Calculated properties

formula & symmetry & case & method & remark & result & measured \\
\hline
CaMg$_{7}$Si$_{4}$ & P$\bar{4}$3m & - & PBE & - & density ρ 1.980 g/cc; average nearest-neighbor distance ⟨d$_{NN}$⟩ 2.779 Å; lattice parameter along the a axis 6.467 Å; average distance between Mg and its 4 nearest neighbours 2.792 Å; average distance between Ca and its 4 nearest neighbours 2.864 Å & - \\
Al$_{2}$Cu$_{4}$GaInO$_{8}$ & P2/m & - & PBE & - & atomic volume 11.5 Å³ per atom & - \\
tin dioxide & P3$_{2}$21 & (0001) surface, 8.3 Å slab & PBEsol & - & average nearest-neighbor distance ⟨d$_{NN}$⟩ 1.955 Å; vertical distance between the film's topmost and bottommost nuclei 6.115 Å; shortest interatomic distance 1.921 Å & - \\
alpha-quartz silica & - & (0001) surface, 5.5 Å slab & HSE06@PBE & - & EA 4.32 eV & SiO2 (amorphous): electron affinity = 0.9 eV (300 K, approximate) \\
Cd$_{3}$S$_{3}$Se$_{2}$Zn$_{2}$ & R3m & (11$\bar{2}$0) surface, 8.1 Å slab & r2SCAN+D3(BJ) & - & calculated E$_{gap}$ 2.14 eV & - \\
NbO$_{5}$Ta & P2$_{1}$/m & (010) surface, 7.7 Å slab & PBEsol & - & EA 4.12 eV & - \\
C49 titanium disilicide & - & (001) surface, 8.9 Å slab & LDA & - & density of states N(E) averaged over approximately E$_{F}$ ± 0.2 eV 0.368 states/eV per atom & - \\
zirconium triselenide & P2$_{1}$/m & neutral point defect $\mathrm{Se_{i}}$, periodic cell with 32 atoms & r2SCAN+rVV10 & - & density of states N(E) averaged over approximately E$_{F}$ ± 0.4 eV 0.123 states/eV per atom & - \\
Cs2SnGeCl6 & P4/mmm & - & PET-OMat-S (machine-learned potential) & - & atomic volume 33.2 Å³ per atom & - \\
Ga3AlAs4 & Cm & (010) surface, 4.1 Å film & HSE06@PBE & - & EA 3.44 eV & - \\
ω-Zr & P6/mmm & Ti substituting for Zr (11-fold site), 11.1% Ti & LDA & - & lattice parameter along the a axis 4.877 Å; unit cell dimension c 3.058 Å; ⟨d⟩ from the doped site to its 11 NNs 3.041 Å; atomic volume change ΔΩ/Ω$_{0}$ -2.621 % & - \\
ordered AlTe$_{0.5}$Se$_{0.5}$ & R3m & free-standing 2D crystal, number of layers: 1 & r2SCAN+rVV10 & doubtful: it includes the strain energy of another functional's geometry & enthalpy of formation -0.55 eV atom⁻¹ & - \\
C$_{2}$WZr & P$\bar{6}$m2 & (11$\bar{2}$0) surface, 6.1 Å slab & PBEsol & doubtful & density of states N(E) averaged over approximately E$_{F}$ ± 0.2 eV 0.380 states/eV per atom & - \\
YSc2AlN4 & I-4m2 & - & RPBE & - & hole conductivity effective mass (directional harmonic mean) 0.334 mₑ & - \\
MoO$_{5}$P & P4/n & point defect $\mathrm{Ge_{P}}$, 1 in every 4 substituted & r2SCAN & doubtful: it includes the strain energy of another functional's geometry & substitutional energy 2.93 eV & - \\
beta-gallium(II) sulfide & - & free-standing 2D crystal, 4L & r2SCAN+D3(BJ)-ATM & - & ionisation energy 5.96 eV & GaS (P63/mmc): ionisation energy = 6.5 eV (ultraviolet photoemission in ultrahigh vacuum) \\
Al$_{2}$As$_{3}$GaIn$_{2}$P$_{2}$ & Pm & - & PET-OMAD-S (machine-learned potential) & - & enthalpy of formation -0.32 eV atom⁻¹ & - \\
MoSi2-type AlAu$_{2}$ & I4/mmm & (001) surface, 8.8 Å slab & PBEsol & - & E$_{surf}$ 1.44 J/m^2 & - \\
C$_{4}$HfNbTa$_{2}$ & C2/m & neutral point defect $\mathrm{Hf_{Ta}}$, periodic cell with 32 atoms & r2SCAN & - & mean radial shift ⟨Δr⟩ of the defect's first neighbours (negative if inward) 0.033 Å; greatest distance moved by any host atom 0.036 Å & - \\
ordered Ga$_{0.5}$Al$_{0.5}$N & P4/mmm & (110) surface, 6.2 Å slab & PBE0@PBE & - & calculated minimum vertical band gap 3.181 eV & - \\
barium selenide & I4/mmm & neutral point defect $\mathrm{v_{Se}}$, biaxially strained by -0.75% in the (001) plane, cell of 32 atoms & LDA & doubtful: a missing or small moment may come from starting with too little spin, or none & net magnetic moment of the simulation cell (spin only) 0.000 μB; max. atomic spin moment m$_{s}$ 0.000 μB & - \\
LaNb$_{2}$O$_{8}$Y & C2 & - & HSE06@PBE & - & calculated E$_{gap}$ 5.72 eV & - \\
orthorhombic vanadium pentoxide & Pmmn & free-standing 2D crystal, 2L & HSE06 & - & ionisation energy 9.83 eV & - \\
ordered Zr$_{0.5}$Ti$_{0.5}$H & Pmmm & neutral point defect $\mathrm{H_{i}}$, periodic cell with 32 atoms & PBEsol & - & greatest distance moved by any host atom 0.051 Å & - \\